DFT results

LiI [P-3m1]; LDA (remark: without LO-TO splitting); highest Γ-point phonon frequency 307 cm-1; vs lab value: LiI (Fm-3m): highest zone-centre phonon 144 cm⁻¹ (film, far-infrared transmission)